Crystal  Space group  System  Functional  Remark  Result  measured
As3 P5 Zn4  P1, No. 1  -  HSE06 hybrid DFT  -  volumetric mass density 4.165 g/cm³; mean distance to the closest neighbouring atom 2.296 angstrom; a-axis lattice constant 5.155 angstrom; b 5.236 angstrom; cell length c 9.472 angstrom; average Zn-site bond length (4 nearest neighbors) 2.429 angstrom  -
Ag5 Sn1  R32, No. 155  -  r2SCAN meta-GGA  -  volumetric mass density 9.980 g/cm³; a-axis lattice constant 5.119 angstrom; cell length c 14.47 angstrom; average Ag-site bond length (12 nearest neighbors) 2.955 angstrom  -
CH4As2O  P-421m, No. 113  external pressure of 3 GPa  r2SCAN+D3(BJ)  -  volumetric mass density 2.941 g/cm³; mean distance to the closest neighbouring atom 1.312 angstrom; average As-site bond length (2 nearest neighbors) 1.658 angstrom  -
O6 Sn1 Sr2 Zr1  P4/mmm, No. 123  -  HSE06 hybrid DFT  -  volumetric mass density 5.794 g/cm³; mean distance to the closest neighbouring atom 2.205 angstrom; a-axis lattice constant 4.111 angstrom; cell length c 8.160 angstrom; average Sr-site bond length (12 nearest neighbors) 2.900 angstrom  -
Ni1 V5  P63/mmc, No. 194  -  DFT (PBEsol)  -  volumetric mass density 6.767 g/cm³; mean distance to the closest neighbouring atom 2.475 angstrom; a-axis lattice constant 4.732 angstrom; cell length c 7.932 angstrom; average distance from the V site to the atoms in its nearest-neighbour shell 2.705 angstrom  -
La3 Mg4 Sr1  P4/mmm, No. 123  -  DFT (PBEsol)  -  volumetric mass density 4.028 g/cm³; mean distance to the closest neighbouring atom 3.411 angstrom; a-axis lattice constant 5.596 angstrom; cell length c 7.918 angstrom; average La-site bond length (8 nearest neighbors) 3.417 angstrom  -
FeC6Ge2N6  P-3  -  rev-vdW-DF2  doubtful: the cell's symmetry or starting geometry may have kept it from a lower structure  volumetric mass density 2.472 g/cm³; a-axis lattice constant 7.237 angstrom; cell length c 5.290 angstrom; average Ge-site bond length (3 nearest neighbors) 1.994 angstrom  -
ZnSn3O4  P4mm  -  rev-vdW-DF2  -  volumetric mass density 5.700 g/cm³; mean distance to the closest neighbouring atom 2.157 angstrom; a-axis lattice constant 3.869 angstrom; cell length c 9.450 angstrom; average Zn-site bond length (4 nearest neighbors) 2.007 angstrom  -
Ag2 Cd1 S2 Se2 Sn1  P1, No. 1  -  r2SCAN meta-GGA  -  volumetric mass density 5.231 g/cm³; mean distance to the closest neighbouring atom 2.472 angstrom; a-axis lattice constant 7.026 angstrom; b 7.064 angstrom; cell length c 8.914 angstrom  -
K2LiAs  Cmcm  -  DFT (PBEsol)  -  volumetric mass density 2.232 g/cm³; mean distance to the closest neighbouring atom 2.924 angstrom; a-axis lattice constant 9.985 angstrom; b 8.052 angstrom; cell length c 5.923 angstrom; average As-site bond length (2 nearest neighbors) 2.487 angstrom  -
Hg3 Se1 Te2  Cm, No. 8  Imm2 ordered phase  r2SCAN meta-GGA  -  volumetric mass density 7.724 g/cm³; mean distance to the closest neighbouring atom 2.740 angstrom  -
Gd1 Ru2 Si2  I4/mmm, No. 139  -  DFT (PBEsol)  -  volumetric mass density 8.401 g/cm³; mean distance to the closest neighbouring atom 2.521 angstrom; a-axis lattice constant 4.145 angstrom; cell length c 9.561 angstrom; average Gd-site bond length (16 nearest neighbors) 3.177 angstrom  a = 4.165, c = 9.613 Å (tetragonal ThCr2Si2-type, 300 K, neutron powder diffraction)
Cd3ZnTe2Se2  Pm  P1 order with 58% unlike pairs  DFT (PBEsol)  -  volumetric mass density 5.742 g/cm³; mean distance to the closest neighbouring atom 2.574 angstrom; a-axis lattice constant 7.536 angstrom; b 8.749 angstrom; cell length c 7.579 angstrom; lattice parameter β (conventional cell) 109.3 deg  -
Au1 S1  C2/m, No. 12  -  r2SCAN+D3(BJ)  -  volumetric mass density 8.795 g/cm³; mean distance to the closest neighbouring atom 2.315 angstrom; a-axis lattice constant 8.206 angstrom; b 3.500 angstrom; cell length c 6.203 angstrom; lattice parameter β (conventional cell) 103.9 deg  -
Ge2HCl5  P21/c  -  HSE06+D3  -  volumetric mass density 2.282 g/cm³; mean distance to the closest neighbouring atom 1.978 angstrom; a-axis lattice constant 7.545 angstrom; b 12.84 angstrom; cell length c 10.17 angstrom; lattice parameter β (conventional cell) 107.2 deg  -
AlB2  P6/mmm  +1% uniaxial strain along [11-20]  r2SCAN meta-GGA  -  volumetric mass density 3.154 g/cm³; mean distance to the closest neighbouring atom 1.944 angstrom; longest Al bond length in the first coordination shell 2.388 angstrom  unstrained AlB2 (P6/mmm): density = 3.16 g/cm³
Bi1 Ga1 Na1  C2/m, No. 12  -  DFT (PBEsol)  -  volumetric mass density 5.873 g/cm³; mean distance to the closest neighbouring atom 2.824 angstrom; b 4.498 angstrom; lattice parameter β (conventional cell) 98.34 deg; average Bi-site bond length (7 nearest neighbors) 3.039 angstrom  -
M-YTaO4  C2/c, No. 15  -  DFT (PBEsol)  -  volumetric mass density 7.641 g/cm³; mean distance to the closest neighbouring atom 1.966 angstrom; a-axis lattice constant 6.937 angstrom; b 10.90 angstrom; cell length c 5.042 angstrom; lattice parameter β (conventional cell) 130.4 deg  b = 10.922 Å (powder X-ray diffraction, on the paper's own axes); YTaO4 (phase not stated): density = 7.5 g/cm³ (Nb-activated phosphor)
Co4 Pd3  R-3m, No. 166  -  DFT (PBEsol)  -  volumetric mass density 10.60 g/cm³; mean distance to the closest neighbouring atom 2.490 angstrom; a-axis lattice constant 2.618 angstrom; cell length c 43.95 angstrom; average Pd-site bond length (12 nearest neighbors) 2.650 angstrom  -
As1 Gd1 Mg1 O1  P4/nmm, No. 129  -  DFT (PBEsol)  -  volumetric mass density 6.181 g/cm³; mean distance to the closest neighbouring atom 2.462 angstrom; a-axis lattice constant 4.065 angstrom; cell length c 8.862 angstrom; average Mg-site bond length (8 nearest neighbors) 2.754 angstrom  -
Cu1 Fe1 O6 Sb2  R3, No. 146  -  DFT (PBEsol)  -  volumetric mass density 5.787 g/cm³; mean distance to the closest neighbouring atom 1.990 angstrom; a-axis lattice constant 5.258 angstrom; cell length c 16.50 angstrom; average Sb-site bond length (6 nearest neighbors) 2.230 angstrom  -
Se10 W4 Zr1  P-3m1, No. 164  -  r2SCAN+rVV10  -  volumetric mass density 8.359 g/cm³; mean distance to the closest neighbouring atom 2.571 angstrom; a-axis lattice constant 3.433 angstrom; cell length c 31.46 angstrom; average W-site bond length (6 nearest neighbors) 2.556 angstrom  -
Cd1 La3 O1  Pm-3m, No. 221  -  r2SCAN meta-GGA  -  volumetric mass density 6.902 g/cm³; mean distance to the closest neighbouring atom 2.751 angstrom; a-axis lattice constant 5.081 angstrom; average Cd-site bond length (12 nearest neighbors) 3.593 angstrom  -
Ni2CoAl3  Cmmm  -  r2SCAN meta-GGA  -  volumetric mass density 6.156 g/cm³; mean distance to the closest neighbouring atom 2.460 angstrom; a-axis lattice constant 4.049 angstrom; b 12.15 angstrom; cell length c 2.820 angstrom; average Ni-site bond length (14 nearest neighbors) 2.633 angstrom  -